DFT results

crystal  symmetry  system  experiment  functional  atomic volume [Å3/atom]
W2NbTaS8  #25  +1.5% biaxial strain in the (010) plane  -  PBE+D3(BJ)  19
Ta2LiAgO6  #65  -  -  MACE-MPA-0+D3(BJ) (machine-learned potential)  12
Sn4CdPdY2  #123  -  -  DFT (PBEsol)  22
SnGeC  #44  -  -  DFT (PBEsol)  17
delta-dinickel silicide  -  +3% biaxial strain in the (001) plane  unstrained Ni2Si (Pnma): volume 10.92 Å³/atom (diffraction)  PET-MAD-S 1.6 (machine-learned potential)  11
ordered Cd0.5Zn0.5Se  #156  -  -  MACE-MPA-0 (machine-learned potential)  27
AlGa2AsSb2  #156  +0.5% biaxial strain in the (0001) plane  -  DFT (PBEsol)  27
AgInSeTe  I212121  -0.8% biaxial strain in the (001) plane  -  PET-OMAD-S (machine-learned potential)  30
W3NbS4Se4  #6  -0.75% uniaxial strain along [010]  -  r²SCAN+D3(BJ)  19
Ti2NbCN2  Imm2  -  -  DFT (PBE)  10
AlZnScO4  #160  -1% biaxial strain in the (0001) plane  -  DFT (r2SCAN)  11
SnK4S4  #215  -0.75% biaxial strain in the (001) plane  -  DFT (PBE)  31
In4TeSe2S  #42  -1% biaxial strain in the (001) plane  -  DFT (PBEsol)  27
Pb2Si6CGe7  P3m1  at 1 GPa  -  DFT (r2SCAN)  22
Nb3ZrSi2Ge2  #25  +0.8% biaxial strain in the (001) plane  -  DFT (PBEsol)  17
beta-zirconium nitride iodide  -  -0.5% biaxial strain in the (0001) plane  -  PBE+D3(BJ)  20
CuPb2N2  #139  -  -  DFT (PBEsol)  17
InCu2Ag  #216  at 4 GPa  -  DFT (PBE)  15
WMoO6  Pmma  -  -  DFT (PBE)  14
ZnCoTe2  #164  -  -  PET-OMat-S (machine-learned potential)  21
palladium monosilicide (PdSi)  #59  -  PdSi (Pnma): volume 14.65 Å³/atom (diffraction)  DFT (PBE)  14
VFeCuO4  #20  -  -  PBE+U  11
Ti2MnO4  #44  -  -  PET-OMat-S (machine-learned potential)  12
Ni20B6Sn3  Fm-3m  +1.5% uniaxial strain along [111]  unstrained Ni20B6Sn3 (Fm-3m): volume 10.26 Å³/atom (diffraction)  DFT (PBEsol)  10